- IrIn6Si2O8 in No. 225: SevenNet-0 (machine-learned potential) volume 15.7 Å³ per atom
- ZrP2S6 in Fdd2, on the lattice of TiP2S6: PBEsol theoretical band gap 1.92 eV
- Nb4TiN5 in I4/mmm, -0.5% biaxial strain in the (100) plane: r2SCAN volume 10.4 Å³ per atom
- Sr2TiNbO6 in No. 87, biaxially strained by +1% in the (001) plane: PBE density of states within about 0.2 eV of the Fermi level 0.227 states/eV per atom, energy relative to the unstrained cell 2.224 meV/atom, mean in-plane stress, positive in tension 2.983 GPa
- TiMoN2 in No. 174, biaxially strained by +4.5% in the (0001) plane: PBEsol density of states within about 0.4 eV of the Fermi level 0.208 states/eV per atom, energy relative to the unstrained cell 79.15 meV/atom, mean in-plane stress, positive in tension 25.93 GPa
- CSiO4 in No. 166: HSE06@PBE theoretical smallest direct gap 7.436 eV
- BiInH6 in P4/mmm, P4/mmm order with 67% unlike pairs: PBEsol density of states within about 0.4 eV of the Fermi level 0.120 states/eV per atom, energy relative to the Fm-3m order 4.470 meV/atom
- VNbO4 in No. 65, +1% biaxial strain in (100), no Poisson relaxation: PBE net moment 0.32 μB per atom
- InAl3N4 in No. 8: PBEsol (remark: doubtful) hole mass (harmonic mean over directions) 0.800 m_e
- Ti2CoCu in No. 123, biaxially strained by +0.5% in the (100) plane: PBEsol lattice constant c 6.255 Å, density 6.803 g/cm³, mean distance to the nearest neighbour 2.566 Å, shortest distance from Cu to its first shell of neighbours 2.637 Å, longest distance from Cu to its first shell of neighbours 3.128 Å, strain normal to the (100) plane -0.800 %
- 3C-SiC in F-43m: r2SCAN theoretical band gap 1.73 eV [measured: band gap = 2.4 eV (beta)]
- HgZn2PSb in No. 99: PBE density of states within about 0.2 eV of the Fermi level 0.365 states/eV per atom
- Ta5CrC6 in No. 12: PET-OMat-S (machine-learned potential) shear modulus (Hill average) 160.3 GPa, Young's modulus (Hill average) 409.3 GPa, Poisson's ratio (Hill average) 0.277, longitudinal speed of sound in a polycrystal 6.318 km/s, transverse speed of sound in a polycrystal 3.510 km/s, elastic Debye temperature 524.2 K
- Ga4PAs3 in Pmm2: GFN1-xTB (tight binding) elastic Debye temperature 290.2 K
- 2H-MoTe2 in P63/mmc, at 0.5 GPa: GW (G₀W₀@PBE) theoretical smallest direct gap 1.304 eV [measured: MoTe2 (P63/mmc): smallest direct gap = 1.06 eV (roughly, as the A exciton's energy, at an unstated temperature, by spectroscopic ellipsometry, on exfoliated multilayer flakes)]
- In2ScAl2N5 in R3m: PBE density 4.888 g/cm³, mean distance to the nearest neighbour 1.994 Å, lattice constant a 3.362 Å, lattice constant c 41.51 Å, mean distance from the Sc site to its 4 nearest neighbours 2.085 Å
- TlNaF2 in No. 166: r²SCAN+D3(BJ) volume 16.0 Å³ per atom
- V3Cr3Ga2 in No. 25, strained +2.25% in shear between [001] and [010]: PBE density of states within about 0.2 eV of the Fermi level 1.027 states/eV per atom, energy relative to the unstrained cell 1.353 meV/atom, shear stress 1.535 GPa
- Hf2NiCu in No. 38, biaxially strained by -1% in the (001) plane: PBE theoretical band gap 0.00 eV
- Ti2SSe3 in No. 156: LDA (remark: without LO-TO splitting) top optical phonon 368 cm⁻¹
- YAl4BN6 in No. 156: PBEsol density 3.744 g/cm³, mean distance to the nearest neighbour 1.841 Å, lattice constant a 3.136 Å, lattice constant c 15.19 Å, mean distance from the Al site to its 4 nearest neighbours 1.897 Å
- α-SnO in No. 129, biaxially strained by -1.5% in the (001) plane: PBE+D3 density of states within about 0.2 eV of the Fermi level 0.029 states/eV per atom, energy relative to the unstrained cell 4.213 meV/atom, mean in-plane stress, positive in tension -2.437 GPa
- AgCuAl2 in No. 25, under uniaxial strain of +3% in the [001] direction: r2SCAN density of states within about 0.2 eV of the Fermi level 0.237 states/eV per atom, mean Fermi velocity 8.478 10⁵ m/s, energy relative to the unstrained cell 4.025 meV/atom, uniaxial stress, positive in tension 2.749 GPa
- m-Ni4B3: LDA energy of formation -0.35 eV per atom [measured: Ni4B3 (orthorhombic, Pnma): formation enthalpy = -179.1 kJ/mol (298 K)]